Calculations on triclinic Hg3(BF4)2F4 (space group No. 2) with HSE06+D3 yield an atomic volume of 14.6 Å³/atom. Calculations on LiNbO3-type LiTaO3 with r2SCAN+rVV10 yield an atomic volume of 10.4 Å³/atom. Experimentally, it has a volume of 10.57 Å³/atom (293 K, diffraction). Calculations on Sc8HfB12N2F (space group R3m) with r²SCAN yield an atomic volume of 10.7 Å³/atom. Calculations on cubic Ba3Hf2Nb2O12 (space group No. 224) with HSE06 yield an atomic volume of 14.3 Å³/atom.